First-principles data

[r2SCAN] cubic MnCaF6 (Fm-3m), (001) facet, 4.0 Å film: largest local spin magnetic moment μ_spin = 2.734 Bohr magnetons
[HSEsol] monoclinic CrTa2S6 (C2/m), sheet, 2 layers: largest local spin magnetic moment μ_spin = 2.823 Bohr magnetons
[LDA] tetragonal GaCoGe (P4/nmm), (100) facet, 3.9 Å film (remark: doubtful): largest local spin magnetic moment μ_spin = 0.000 Bohr magnetons
[HSE06] orthorhombic NbVTaTiO8 (Pmm2): largest local spin magnetic moment μ_spin = 1.780 Bohr magnetons
[BEEF-vdW] orthorhombic VTaO5 (Pnma), C replacing O (C_O) (site 3 of 4), 1 in 20 (remark: doubtful: differences from other cells or methods may come from unequal k-meshes, smearings or other settings): largest local spin magnetic moment μ_spin = 0.671 Bohr magnetons
[PBEsol] orthorhombic H2MnOCl2 (Pnma): largest local spin magnetic moment μ_spin = 4.206 Bohr magnetons
[r²SCAN+D3(BJ)] monoclinic Se36S17I (C2): largest local spin magnetic moment μ_spin = 0.187 Bohr magnetons
[r²SCAN+D3(BJ)] monoclinic TaVO4 (P2_1/c), (001) facet, 10.0 Å film: largest local spin magnetic moment μ_spin = 1.659 Bohr magnetons
[HSE06] tetragonal MoV2O6 (P4_2/mnm), (001) facet, 16.5 Å film: largest local spin magnetic moment μ_spin = 1.493 Bohr magnetons
[rVV10] rhombohedral Sb13SeTe21 (R3) (remark: doubtful: the moment doesn't fit the electron count, so bands are partly filled on this k-mesh): largest local spin magnetic moment μ_spin = 0.107 Bohr magnetons
[r²SCAN+rVV10] double perovskite WNiCa2O6: largest local spin magnetic moment μ_spin = 1.681 Bohr magnetons; vs experiment: ordered moment = 1.94 μB (for Ni, 10 K, neutron powder diffraction)
[r²SCAN+rVV10] CoIn2O4 (Fd-3m): largest local spin magnetic moment μ_spin = 2.590 Bohr magnetons